DFT results

Q: What does DFT-HSE06 give for RaAc2S4 (Pnma)?
A: The volume is 31 Å³/atom.

Q: What does DFT-r2SCAN give for CsRbLiI$_3$ (Cmcm, orthorhombic)?
A: The volume is 43 Å³/atom.

Task: estimate the DFT-HSE06 result for Cs$_2$ScIO$_6$ (Fm$\bar{3}$m, cubic).
Answer: calculated E$_g$^dir 3.11 eV

Task: estimate the DFT-PBE result for LaNbO$_4$ (I4$_1$/amd, tetragonal).
Answer: net magnetic moment μ 0.0 μB/atom

Task: estimate the an optimally tuned hybrid (PBE-based, with a spin-orbit correction) result for ZnSO$_4$ (P$\bar{1}$, triclinic).
Answer: calculated energy difference ΔE$_g$ between the smallest direct and fundamental band gaps using the optimally tuned (OT) hybrid 0.00 eV

Task: estimate the r²SCAN+rVV10 result for HgAl2Te4 (C2/m).
Answer: volume 32 Å³/atom

Task: estimate the r²SCAN with spin-orbit coupling in second variation result for RbCrF4 (P4/mmm).
Answer: r2SCAN m$_{orb}$ at the site with the largest local moment -0.029 μB

Task: estimate the DFT-r2SCAN result for Ce$_5$Pa (I4$_1$/amd, tetragonal).
Answer: shear modulus G 35.3 GPa and elastic modulus 87 GPa

Q: What does DFT-PBE give for MnCoGe (P4/nmm, tetragonal)?
A: The calculated bandgap energy is 0.0 eV.

Task: estimate the DFT-HSE06 result for NaZnAlAs$_2$ (I$\bar{4}$m2, tetragonal).
Answer: calculated bandgap energy 1.5 eV

Q: What does DFT-r2SCAN give for BaFe3InO7 (P312)?
A: The maximum local magnetic moment is 3.81 μB, the spontaneous magnetization is 0.00 T and the energy advantage of parallel spin alignment over the best alternative arrangement is -328 meV per magnetic atom.

Task: estimate the r²SCAN+U result for AgHgVO$_4$ (Imma, orthorhombic).
Answer: net magnetic moment μ 0.0 μB/atom

Task: estimate the DFT-r2SCAN result for NaBa$_2$Cd$_6$ (I4$_1$/amd, tetragonal).
Answer: heat of formation -0.3 eV/atom

Q: What does DFT-r2SCAN give for the W$_3$Tc(210) surface (Pm$\bar{3}$n, cubic)?
A: The surface energy is 3.5 J m⁻².

Task: estimate the r²SCAN+rVV10 result for Ca$_6$PtI$_{10}$ (P$\bar{1}$, triclinic).
Answer: heat of formation -1.6 eV/atom

Task: estimate the DFT-PBE result for CaNiC2 (Cc).
Answer: volume 13 Å³/atom

Task: estimate the PBE0 result for KIF$_4$ (I4/mcm, tetragonal).
Answer: heat of formation -2.0 eV/atom

Q: What does DFT-HSE06 give for NaGaSn$_2$ (C222$_1$, orthorhombic)?
A: The calculated E$_g$^dir is 0.89 eV.

Q: What does PBE0 give for BaSr$_2$WO$_6$ (R3, rhombohedral)?
A: The net magnetic moment μ is 0.0 μB/atom.

Task: estimate the DFT-r2SCAN result for LiB$_3$F$_{10}$ (P1, triclinic).
Answer: net magnetic moment μ 0.0 μB/atom

Task: estimate the DFT-r2SCAN result for Rb$_2$MnS$_6$ (R$\bar{3}$, rhombohedral).
Answer: net magnetic moment μ 0.0 μB/atom

Q: What does r²SCAN+rVV10 give for NaOH·4H$_2$O (Amm2, orthorhombic)?
A: The heat of formation is -1.1 eV/atom.

Q: What does vdW-DF-cx give for SnSe (P3m1)?
A: The volume is 28 Å³/atom.
In the lab, SnSe (Fm-3m) shows a volume of 27.27 Å³/atom (diffraction).

Task: estimate the PBEsol, at 300 K with vibrations result for Ca$_3$Gd$_2$Nb$_5$N$_{10}$ (R$\bar{3}$m, rhombohedral).
Answer: finite-temperature volume V at 300 K (DFT-PBEsol, vibrations included) 12.12 Å³/atom

Task: estimate the r²SCAN, on the structure from r²SCAN+rVV10 result for CsAuS (Cmcm, orthorhombic).
Answer: electronic contribution to the dielectric constant (r2SCAN) 4.30

Task: estimate the r²SCAN+U result for Tl2NiMnO6 (P21/c).
Answer: maximum local magnetic moment 2.77 μB, spontaneous magnetization 0.53 T and energy advantage of parallel spin alignment over the best alternative arrangement 6 meV per magnetic atom

Q: What does rev-vdW-DF2 give for Tl$_2$HgO$_2$ (Pbam, orthorhombic)?
A: The volume is 27 Å³/atom.

Task: estimate the r²SCAN+rVV10 result for LiAuSe (Cmcm).
Answer: crystallographic density D$_x$ 7.21 g/cm^3, energy relative to the most stable decomposition products 96 meV/atom and cohesive energy per atom 3.36 eV/atom

Q: What does DFT-HSE06 give for Cs$_2$NaTlW$_2$O$_8$ (P3m1, trigonal)?
A: The calculated E$_g$^dir is 5.72 eV and the crystallographic density D$_x$ is 5.74 g/cm^3.

Q: What does DFT-HSE06 give for CrNbO4 (Imma)?
A: The volume is 11 Å³/atom.

Task: estimate the DFT-HSE06 result for LaZnNTe (P4/nmm, tetragonal).
Answer: calculated bandgap energy 0.0 eV

Q: What does DFT-r2SCAN give for CaU2WO10 (P1)?
A: The bulk modulus B is 84 GPa.